DFT results

| Formula | Symmetry | Case | measured | Theory | Remark | Calculated energy gap [eV] |
|---|---|---|---|---|---|---|
| orthorhombic SbGaS<sub>2</sub>Te | Imm2 | - | - | r2SCAN | doubtful: the gap is so narrow that the bands may be crossed or inverted | 0.06 |
| trigonal TaNb<sub>3</sub>P<sub>4</sub> (tantalum niobium phosphide) | P3m1 | - | - | r2SCAN | - | 0.00 |
| tetragonal ZrWO<sub>5</sub> (zirconium tungsten oxide) | I4mm | - | - | HSE06@PBE | - | 3.17 |
| PbSnSSe | Pmm2 | +2.4% shear strain between [100] and [010] | - | LDA | doubtful | 0.00 |
| monoclinic cuprous chromite | C2/m | - | CuCrO2 (R-3m): band gap 3.2 eV | HSE06 | - | 3.22 |
| monoclinic Bi<sub>2</sub>RuFeO<sub>6</sub> (bismuth ruthenium iron oxide) | C2/m | pressure: 4.5 GPa | - | LAK | - | 0.00 |
| trigonal WMoS<sub>3</sub>Se | P3m1 | under uniaxial strain of -3.6% in the [0001] direction, other dimensions fixed | - | HSE06@PBE | - | 0.89 |
| SnSi3O8 | C2/m | -2% uniaxial strain along [010] | - | HSE06@PBE | - | 5.27 |
| HfZr3Se8 | P1 | - | - | PBE | - | 0.26 |
| MgGeN2 | P3m1 | at 2 GPa | MgGeN2 (Pna21): band gap 4.28 eV (film, optical transmittance) | HSE06@PBE | - | 1.56 |
| trigonal Ge<sub>2</sub>Sc<sub>2</sub>Te<sub>5</sub> | P-3m1 | +2% isotropic strain within the (0001) plane | - | HSE06 | - | 1.03 |
| orthorhombic BTO | - | - | BaTiO3 (tetragonal perovskite): band gap 3.2 eV (approximate value) | LDA | - | 2.10 |